First-principles data

Task: estimate the r2SCAN+rVV10 result for MoB2S4 in P-3m1.
Answer: volume 16 Å³ per atom

Q: What does r²SCAN give for FeCoGa in P-3m1?
A: The volume is 12 Å³ per atom.

Q: What does r2SCAN+rVV10 give for La4Be5B11O27F in P1?
A: The volume is 8 Å³ per atom.

Task: estimate the r²SCAN result for barium niobium oxide (BaNb3O8) in Amm2.
Answer: volume 14 Å³ per atom

Q: What does r2SCAN+rVV10 give for Cu6Zn3As4S12 in R3?
A: The volume is 19 Å³ per atom.

Q: What does r²SCAN give for intermetallic Zr3Al in Pm-3n?
A: The volume is 21 Å³ per atom.
When Zr3Al (Pm-3m) is measured, the volume is 21.18 Å³/atom (diffraction).

Task: estimate the r²SCAN result for Mg2NbO2F3 in Pmn21.
Answer: volume 11 Å³ per atom

Q: What does r2SCANh give for Mg2Ga2(CN2)5 in P-1?
A: The volume is 11 Å³ per atom.

Task: estimate the r²SCAN result for niobium molybdenum carbide (NbMo2C2) in R-3m.
Answer: volume 12 Å³ per atom

Q: What does r²SCAN give for intermetallic CaPb5 in P-3m1?
A: The volume is 30 Å³ per atom.

Task: estimate the r²SCAN result for praseodymium hafnium antimonide (Pr3HfSb5) in P6_3/mcm (nonmagnetic calculation).
Answer: volume 28 Å³ per atom

Q: What does r²SCAN give for Sr8Ni7H24 in I4/mmm?
A: The volume is 10 Å³ per atom.

Q: What does r²SCAN give for Li2Cu7NbV2Te12 in Cmm2?
A: The volume is 27 Å³ per atom.

Task: estimate the r2SCAN+rVV10 result for magnesium indium gallium telluride (Mg3InGaTe4) in I-4m2.
Answer: volume 33 Å³ per atom

Q: What does HSE06 give for Ba2Sn in P63/mmc?
A: The volume is 42 Å³ per atom.

Task: estimate the HSE06 result for cerium hafnium tantalum oxide (CeHfTaO6) in P312.
Answer: volume 14 Å³ per atom

Task: estimate the PBEsol result for YOsSi3 in I4mm.
Answer: volume 17 Å³ per atom

Q: What does r²SCAN give for β-cadmium diphosphide?
A: The volume is 23 Å³ per atom.
When it is measured, the volume is 23.04 Å³/atom (diffraction).

Q: What does r²SCAN give for HgInSbTe in P3m1?
A: The volume is 35 Å³ per atom.

Q: What does r²SCAN give for Sr3LaTi4N8 in Cmm2?
A: The volume is 14 Å³ per atom.

Task: estimate the r²SCAN result for magnesium germanium nitride in P4_12_12.
Answer: volume 12 Å³ per atom

Task: estimate the r2SCAN+rVV10 result for rock-salt tin monotelluride.
Answer: volume 32 Å³ per atom
In experiments on it, the volume is 31.11 Å³/atom (diffraction).

Task: estimate the r²SCAN result for BaCa2Ge3O9 in P-1.
Answer: volume 14 Å³ per atom

Q: What does r²SCAN give for BaSr2(AsO4)2 in R-3m?
A: The volume is 14 Å³ per atom.